DFT results

When SrO (strontia) (Fm-3m, No. 225) (on the lattice of BaO) is calculated with revPBE+D3(BJ), the calculated VBM–CBM gap is 2.69 eV. Measurements on unstrained SrO (rocksalt, Fm-3m) find a band gap of 6.1 eV (powder, O K-edge XES and XAS).

When ZnTe (zinc telluride) (F-43m, No. 216) (+1.5% biaxial strain in the (110) plane) is calculated with PET-OMat-S (machine-learned potential), the V/N is 30.1 Å³ per atom. As measured, unstrained ZnTe (F-43m) has a volume of 28.22 Å³/atom (diffraction).